First-principles data

Formula  Symmetry  System  Theory  Result  measured
1T-TaSe2  P-3m1  -  r2SCAN+rVV10  density 8.482 g/cm^3; average distance from each atom to its closest neighbor 2.593 Å; unit cell dimension a 3.486 Å; unit-cell parameter c 6.306 Å; average of the 6 shortest interatomic distances from the Ta site 2.593 Å  density 8.569 g/cm³ (1T), a = 3.477, c = 6.272 Å (1T)
C2 P1 Ta4 Zn1  #187  -  r²SCAN  density 12.62 g/cm^3; average distance from each atom to its closest neighbor 2.310 Å; unit cell dimension a 3.212 Å; unit-cell parameter c 12.43 Å; average of the 12 shortest interatomic distances from the Zn site 3.023 Å  -
Ba2 O5 Sb2  #14  -  HSE06  density 6.063 g/cm^3; average distance from each atom to its closest neighbor 2.109 Å; unit cell dimension a 7.221 Å; cell parameter along the b axis 7.553 Å; unit-cell parameter c 6.025 Å; interaxial angle β in the conventional cell 94.35 degrees  -
Cd1 Mg3  #221  -  r²SCAN  density 3.562 g/cm^3; average distance from each atom to its closest neighbor 3.126 Å; unit cell dimension a 4.421 Å; average of the 12 shortest interatomic distances from the Mg site 3.126 Å  -
Mg2 S1 Se3 Zn2  #156  -  HSE06  density 3.899 g/cm^3; average distance from each atom to its closest neighbor 2.476 Å; unit cell dimension a 4.064 Å; unit-cell parameter c 13.35 Å; average of the 4 shortest interatomic distances from the Zn site 2.465 Å  -
Al1 Ga1 N2  #166  -  PBEsol  density 5.841 g/cm^3; average distance from each atom to its closest neighbor 2.056 Å; unit cell dimension a 2.927 Å; unit-cell parameter c 14.34 Å; average of the 6 shortest interatomic distances from the Al site 2.042 Å  -
F6 Fe1 Rb1  #166  -  HSE06  density 3.249 g/cm^3; average distance from each atom to its closest neighbor 1.906 Å; unit cell dimension a 7.721 Å; unit-cell parameter c 7.583 Å; average of the 6 shortest interatomic distances from the Fe site 1.742 Å  -
anti-Ruddlesden-Popper Ca4Sb2O  I4/mmm  -  HSE06  density 3.890 g/cm^3; average distance from each atom to its closest neighbor 2.687 Å; unit cell dimension a 4.686 Å; unit-cell parameter c 16.32 Å; d_avg (Ca site to first-shell neighbours) 3.042 Å  a = 4.677, c = 16.342 Å (diffraction)
Ge1 O6 Sc2 Zn1  #164  -  r2SCAN+D3(BJ)  density 4.589 g/cm^3; average distance from each atom to its closest neighbor 1.972 Å; unit cell dimension a 3.218 Å; unit-cell parameter c 13.07 Å; average of the 4 shortest interatomic distances from the Sc site 1.937 Å  -
CsRbI2  P4/mmm  -  r²SCAN  density 4.230 g/cm^3; average distance from each atom to its closest neighbor 3.896 Å; unit cell dimension a 4.520 Å; unit-cell parameter c 9.074 Å; average of the 14 shortest interatomic distances from the I site 4.179 Å  -
rock-salt AlN  -  -  r²SCAN  density 4.135 g/cm^3; average distance from each atom to its closest neighbor 2.019 Å; unit cell dimension a 4.038 Å; shortest Al–X distance (X any atom) 2.019 Å  a = 4.045 Å (powder); AlN (phase not stated): density 3.26 g/cm³ (298 K, hexagonal)
Br3 Cl1 Rb4  #221  +1.2% uniaxial strain along [110]  HSE06  density 3.099 g/cm^3; average distance from each atom to its closest neighbor 3.450 Å; shortest Cl–neighbor distance in the first coordination shell 3.450 Å; largest Cl–ligand distance in the first coordination shell 3.462 Å; average lateral strain -0.377 %  -